Q: What does MACE-MPA-0+D3(BJ) (machine-learned potential) give for 3R-molybdenum(IV) sulfide [R3m] (under biaxial strain of +1.5% in the (0001) plane) (remark: without LO-TO splitting)?
A: The highest-frequency Γ mode without LO–TO splitting is 474 cm⁻¹.
Measurements on unstrained MoS2 (P63/mmc) find a highest zone-centre phonon of 470 cm⁻¹ (300 K, infrared reflectivity).

Q: What does GGA-PBEsol give for SrCaH<sub>4</sub> [Pmn2<sub>1</sub>] (remark: without LO-TO splitting)?
A: The highest-frequency Γ mode without LO–TO splitting is 1105 cm⁻¹.

Task: estimate the GGA-PBE result for TiSn<sub>3</sub>O<sub>8</sub> [Immm] (-4.5% uniaxial strain parallel to [100]) (remark: without LO-TO splitting).
Answer: highest-frequency Γ mode without LO–TO splitting 730 cm⁻¹

Q: What does PET-OMat-S (machine-learned potential) give for InGaPAs [P3m1] (-3% uniaxial strain along [0001], other dimensions held) (remark: without LO-TO splitting)?
A: The highest-frequency Γ mode without LO–TO splitting is 343 cm⁻¹.

Q: What does GGA-PBE give for wurtzite zinc(II) oxide ((0001) in-plane biaxial strain of -2.4%, no out-of-plane cell relaxation) (remark: without LO-TO splitting)?
A: The highest-frequency Γ mode without LO–TO splitting is 572 cm⁻¹.
In the lab, unstrained ZnO (P63mc) shows a highest zone-centre phonon of 551.7 cm⁻¹ (single crystal, 10 K, inelastic neutron scattering).

Q: What does MACE-MPA-0 (machine-learned potential) give for Ag<sub>2</sub>NiSn [Fm-3m] (remark: without LO-TO splitting)?
A: The highest-frequency Γ mode without LO–TO splitting is 156 cm⁻¹.

Task: estimate the GGA-PBE result for SnGe [P63mc] (+0.8% uniaxial strain along [11-20]) (remark: without LO-TO splitting).
Answer: highest-frequency Γ mode without LO–TO splitting 221 cm⁻¹

Task: estimate the CHGNet 0.3.0 (machine-learned potential) result for an ultrathin sheet of molybdenum(IV) telluride (isotropic in-plane strain of -1%) (remark: without LO-TO splitting).
Answer: highest-frequency Γ mode without LO–TO splitting 252 cm⁻¹